DFT results

Within PBEsol, CoBaOSe (space group #63) (+2.4% biaxial strain in the (001) plane) is found to have a cell volume per atom of 21 Å3/atom. coloradoite (mercury(II) telluride) (at 3 GPa) was studied in PBE+D3, where its cell volume per atom equals 33 Å3/atom. Experiment gives HgTe (F-43m) at ambient pressure a volume of 33.85 Å³/atom (diffraction). Cd2SSe (space group #186) was studied in PBE, where its cell volume per atom equals 28 Å3/atom. Within PET-OMAD-S (machine-learned potential), ilmenite-type zinc metatitanate is found to have a cell volume per atom of 10 Å3/atom. Within SevenNet-0 (machine-learned potential), Ti4CN (space group P2/c) is found to have a cell volume per atom of 13 Å3/atom. ScN (scandium(III) nitride) (space group #194) (-1.5% biaxial strain in the (0001) plane) was studied in PET-OMat-S (machine-learned potential), where its cell volume per atom equals 13 Å3/atom. Experimentally, unstrained ScN (Fm-3m) has a volume of 11.39 Å³/atom (diffraction). Within MACE-MPA-0 (machine-learned potential), Ta3Te4 (space group P63/m) is found to have a cell volume per atom of 26 Å3/atom. δ-WN (space group P-6m2) was studied in PBE, where its cell volume per atom equals 10 Å3/atom. When it is measured, the volume is 10.23 Å³/atom (diffraction). Within r2SCAN, Pb3Eu (space group #123) is found to have a cell volume per atom of 30 Å3/atom. In experiments on Pb3Eu (Pm-3m), the volume is 29.74 Å³/atom (diffraction). fluorite-type LuH2 (space group Fm-3m) (-0.5% biaxial strain in the (111) plane) was studied in r2SCAN, where its cell volume per atom equals 10 Å3/atom. Measurements on unstrained LuH2 (Fm-3m) find a volume of 10.62 Å³/atom (diffraction). Within MACE-MPA-0+D3(BJ) (machine-learned potential), Bi2S3 (bismuth sulphide) (space group #166) is found to have a cell volume per atom of 26 Å3/atom. Measurements on Bi2S3 (Pnma) find a volume of 25.35 Å³/atom (diffraction). NbTaN2 (space group #5) was studied in PET-OMat-S (machine-learned potential), where its cell volume per atom equals 11 Å3/atom.